First-principles data

Compound & Symmetry & Functional & Formation energy from the elements [eV/atom] & experimental value \\
\hline
KFeO2 & I-42d & r2SCAN+U & -1.80 & KFeO2 (Pbca): formation enthalpy = -691 kJ/mol (298 K, thermochemical tables) \\